Simulation summary

DFT-PBE run on La2Co2AlAs in P4mm, biaxial ε_∥ = +1.5%, (001) plane finished: unit cell dimension a = 4.277 angstrom, lattice parameter c = 6.999 angstrom, calculated density = 6.452 g/cc, average distance from each atom to its closest neighbor = 2.644 angstrom, shortest As–neighbor distance in the first coordination shell = 2.453 angstrom, distance from As to its farthest first-shell neighbor = 2.453 angstrom
DFT-PBEsol run on CdSn4S5 in I4/mmm finished: unit cell dimension a = 4.036 angstrom, lattice parameter c = 28.33 angstrom, calculated density = 5.380 g/cc, average distance from each atom to its closest neighbor = 2.698 angstrom, shortest Cd–neighbor distance in the first coordination shell = 2.625 angstrom, distance from Cd to its farthest first-shell neighbor = 2.854 angstrom
DFT-PBE run on vanadium(IV) selenide, 2D sheet finished: unit cell dimension a = 3.353 angstrom, average distance from each atom to its closest neighbor = 2.498 angstrom, thickness t measured between outermost atomic centres = 3.156 angstrom
DFT-PBE run on TaNbC in P3m1, -1.5% uniaxial deformation along [0001] finished: unit cell dimension a = 3.139 angstrom, lattice parameter c = 24.52 angstrom, calculated density = 11.34 g/cc, average distance from each atom to its closest neighbor = 2.193 angstrom, shortest Ta–neighbor distance in the first coordination shell = 2.189 angstrom, distance from Ta to its farthest first-shell neighbor = 2.196 angstrom
DFT-PBEsol run on LaBiTi2O6 in P4/mmm, under an applied pressure of 12 GPa finished: unit cell dimension a = 3.837 angstrom, lattice parameter c = 7.774 angstrom, calculated density = 7.829 g/cc, average distance from each atom to its closest neighbor = 2.077 angstrom, shortest Ti–neighbor distance in the first coordination shell = 1.922 angstrom, distance from Ti to its farthest first-shell neighbor = 1.956 angstrom
DFT (r2SCAN) run on germanium finished: unit cell dimension a = 5.679 angstrom, calculated density = 5.269 g/cc, average distance from each atom to its closest neighbor = 2.459 angstrom [expt.: a = 5.65 Å (single crystal, 300 K), density = 5.32 g/cm³ (diamond, 298 K)]
DFT-PBEsol run on TiNbGe2 in Amm2, -0.75% biaxial strain in the (100) plane finished: unit cell dimension a = 8.451 angstrom, cell length b = 3.037 angstrom, lattice parameter c = 4.995 angstrom, calculated density = 7.410 g/cc, average distance from each atom to its closest neighbor = 2.706 angstrom, shortest Ti–neighbor distance in the first coordination shell = 2.695 angstrom
PBE+U run on FeCoMn4O8 in F-43m finished: unit cell dimension a = 8.585 angstrom
DFT (r2SCAN) run on Ruddlesden-Popper distrontium titanate, under an applied pressure of 8 GPa finished: unit cell dimension a = 3.828 angstrom, lattice parameter c = 12.40 angstrom, calculated density = 5.245 g/cc, average distance from each atom to its closest neighbor = 2.075 angstrom, shortest O–neighbor distance in the first coordination shell = 1.914 angstrom, distance from O to its farthest first-shell neighbor = 1.977 angstrom [expt.: Sr2TiO4 (I4/mmm) at ambient pressure: density = 4.7 g/cm³; Sr2TiO4 (K2MgF4 type, I4/mmm) at ambient pressure: a = 3.884, c = 12.6 Å]
PBE+D3(BJ) run on TiMoTe4 in P21/m, -1.5% biaxial strain in the (001) plane finished: unit cell dimension a = 6.256 angstrom, cell length b = 3.478 angstrom, lattice parameter c = 13.68 angstrom, calculated density = 7.370 g/cc, average distance from each atom to its closest neighbor = 2.722 angstrom, shortest Te–neighbor distance in the first coordination shell = 2.684 angstrom
DFT (r2SCAN) run on CaCu5-type SrCu5, biaxial ε_∥ = +1.5%, (0001) plane finished: unit cell dimension a = 5.322 angstrom, lattice parameter c = 3.921 angstrom, calculated density = 6.997 g/cc, average distance from each atom to its closest neighbor = 2.588 angstrom, shortest Cu–neighbor distance in the first coordination shell = 2.491 angstrom, distance from Cu to its farthest first-shell neighbor = 2.661 angstrom [expt.: unstrained SrCu5 (P6/mmm): a = 5.261, c = 4.058 Å (diffraction)]
DFT-PBE run on Co2NiSi6 in I4/mmm, -2% uniaxial strain along [110] finished: unit cell dimension a = 3.776 angstrom, lattice parameter c = 16.26 angstrom, calculated density = 4.946 g/cc, average distance from each atom to its closest neighbor = 2.310 angstrom, shortest Si–neighbor distance in the first coordination shell = 2.297 angstrom, distance from Si to its farthest first-shell neighbor = 2.343 angstrom
DFT (r2SCAN) run on FePdSi4 in R-3m, biaxial ε_∥ = -2.25%, (0001) plane finished: unit cell dimension a = 3.665 angstrom, lattice parameter c = 21.28 angstrom, calculated density = 5.524 g/cc, average distance from each atom to its closest neighbor = 2.293 angstrom, shortest Si–neighbor distance in the first coordination shell = 2.233 angstrom, distance from Si to its farthest first-shell neighbor = 2.726 angstrom
DFT-PBEsol run on FeVO4 in Cmmm finished: unit cell dimension a = 6.270 angstrom, cell length b = 6.306 angstrom, lattice parameter c = 2.758 angstrom, calculated density = 5.202 g/cc, average distance from each atom to its closest neighbor = 1.867 angstrom [expt.: FeVO4 (P-1): density = 3.6 g/cm³]
PBE+U run on KCr2Mn6O16 in P-1 finished: unit cell dimension a = 5.864 angstrom, cell length b = 7.195 angstrom, lattice parameter c = 7.209 angstrom
rev-vdW-DF2 run on CdSnS2 in P4mm finished: unit cell dimension a = 5.032 angstrom, lattice parameter c = 3.862 angstrom, calculated density = 5.014 g/cc, average distance from each atom to its closest neighbor = 2.644 angstrom
DFT-PBEsol run on Hf5ZrN6 in C2/m, biaxial ε_∥ = -3%, (001) plane finished: unit cell dimension a = 5.347 angstrom, cell length b = 9.267 angstrom, lattice parameter c = 5.626 angstrom, calculated density = 13.40 g/cc, average distance from each atom to its closest neighbor = 2.207 angstrom, shortest Zr–neighbor distance in the first coordination shell = 2.257 angstrom
DFT-PBEsol run on ZrWC2 in P-6m2, biaxial ε_∥ = +2.4%, (0001) plane finished: unit cell dimension a = 3.107 angstrom, lattice parameter c = 5.729 angstrom, calculated density = 10.37 g/cc, average distance from each atom to its closest neighbor = 2.255 angstrom, shortest Zr–neighbor distance in the first coordination shell = 2.383 angstrom, distance from Zr to its farthest first-shell neighbor = 2.383 angstrom
DFT-PBEsol run on CaMoO3 in Cmcm, biaxial ε_∥ = -3%, (001) plane finished: unit cell dimension a = 2.825 angstrom, cell length b = 9.932 angstrom, lattice parameter c = 7.522 angstrom, calculated density = 5.791 g/cc, average distance from each atom to its closest neighbor = 2.062 angstrom, shortest Ca–neighbor distance in the first coordination shell = 2.326 angstrom [expt.: unstrained CaMoO3 (perovskite type, Pnma): density = 5.171 g/cm³ (X-ray cell volume)]
PBE+U run on zinc manganese oxide in Fddd finished: unit cell dimension a = 8.179 angstrom, cell length b = 8.246 angstrom, lattice parameter c = 9.383 angstrom
DFT (r2SCAN) run on Cu2InAlO4 in C2/m finished: unit cell dimension a = 11.55 angstrom, cell length b = 3.053 angstrom, lattice parameter c = 5.418 angstrom, calculated density = 5.845 g/cc, average distance from each atom to its closest neighbor = 1.893 angstrom, β (conventional cell) = 98.18 °
DFT-PBEsol run on FeCoAs2 in Pmn21, biaxial ε_∥ = -1.2%, (001) plane finished: unit cell dimension a = 3.358 angstrom, cell length b = 5.134 angstrom, lattice parameter c = 5.869 angstrom, calculated density = 8.685 g/cc, average distance from each atom to its closest neighbor = 2.280 angstrom, shortest Fe–neighbor distance in the first coordination shell = 2.284 angstrom
PBE+D3(BJ) run on Hf3ReS8 in P-6m2, under an applied pressure of 1.5 GPa finished: unit cell dimension a = 3.417 angstrom, lattice parameter c = 23.36 angstrom, calculated density = 6.876 g/cc, average distance from each atom to its closest neighbor = 2.502 angstrom, average Hf-site bond length (6 nearest neighbors) = 2.530 angstrom
DFT-PBEsol run on TiNiGe in Pnma, biaxial ε_∥ = +2.4%, (010) plane finished: unit cell dimension a = 6.327 angstrom, cell length b = 3.621 angstrom, lattice parameter c = 7.244 angstrom, calculated density = 7.172 g/cc, average distance from each atom to its closest neighbor = 2.434 angstrom, shortest Ni–neighbor distance in the first coordination shell = 2.350 angstrom [expt.: TiNiGe (Pnma): a = 6.244, b = 3.747, c = 7.147 Å (powder, experimental cell quoted from ICSD 53862, on the paper's own axes); unstrained TiNiGe (NiTiSi type, Pnma): density = 7.11 g/cm³ (293 K, X-ray density, X-ray diffraction)]
DFT-PBEsol run on MgHgS2 in P-4m2, biaxial ε_∥ = -3.6%, (001) plane finished: unit cell dimension a = 3.965 angstrom, lattice parameter c = 5.964 angstrom, calculated density = 5.119 g/cc, average distance from each atom to its closest neighbor = 2.456 angstrom, shortest Mg–neighbor distance in the first coordination shell = 2.431 angstrom, distance from Mg to its farthest first-shell neighbor = 2.431 angstrom
DFT-PBE run on HfTaNbN3 in Imm2, +1.2% uniaxial deformation along [001] finished: unit cell dimension a = 3.115 angstrom, cell length b = 4.423 angstrom, lattice parameter c = 9.755 angstrom, calculated density = 12.21 g/cc, average distance from each atom to its closest neighbor = 2.197 angstrom, shortest N–neighbor distance in the first coordination shell = 2.173 angstrom
DFT (r2SCAN) run on α-bismuth trioxide in P21/c, biaxial ε_∥ = +3%, (010) plane finished: unit cell dimension a = 6.057 angstrom, cell length b = 7.937 angstrom, lattice parameter c = 7.722 angstrom, calculated density = 9.042 g/cc, average distance from each atom to its closest neighbor = 2.154 angstrom, shortest O–neighbor distance in the first coordination shell = 2.136 angstrom [expt.: Bi2O3 (alpha, monoclinic, P21/c): a = 5.849, b = 8.164, c = 7.504 Å (300 K, synchrotron powder XRD, on the paper's own axes); unstrained Bi2O3 (bismite, P21/c): density = 9200 kg/m³ (298 K)]
PBE+U run on V7PbO12 in C2/m finished: unit cell dimension a = 10.69 angstrom, cell length b = 7.631 angstrom, lattice parameter c = 7.605 angstrom, β (conventional cell) = 134.5 °
DFT (r2SCAN) run on SnPb2SiGe4 in Amm2 finished: unit cell dimension a = 4.286 angstrom, cell length b = 8.569 angstrom, lattice parameter c = 12.28 angstrom, calculated density = 6.274 g/cc, average distance from each atom to its closest neighbor = 2.559 angstrom, shortest Sn–neighbor distance in the first coordination shell = 2.614 angstrom
DFT-PBEsol run on TiVSe2Te2, 2D sheet finished: unit cell dimension a = 3.504 angstrom, cell length b = 6.049 angstrom, average distance from each atom to its closest neighbor = 2.557 angstrom, thickness t measured between outermost atomic centres = 3.320 angstrom, shortest Ti–neighbor distance in the first coordination shell = 2.488 angstrom, distance from Ti to its farthest first-shell neighbor = 2.766 angstrom
DFT-PBE run on TaNbO5 in I4mm, under an applied pressure of 8 GPa finished: unit cell dimension a = 5.244 angstrom, lattice parameter c = 9.249 angstrom, calculated density = 4.621 g/cc, average distance from each atom to its closest neighbor = 1.883 angstrom, shortest O–neighbor distance in the first coordination shell = 1.855 angstrom, distance from O to its farthest first-shell neighbor = 1.915 angstrom
DFT-PBE run on HfGeO4 in P-4m2, at 16 GPa finished: unit cell dimension a = 3.390 angstrom, lattice parameter c = 5.224 angstrom, calculated density = 8.715 g/cc, average distance from each atom to its closest neighbor = 1.934 angstrom, shortest Ge–neighbor distance in the first coordination shell = 1.903 angstrom, distance from Ge to its farthest first-shell neighbor = 1.903 angstrom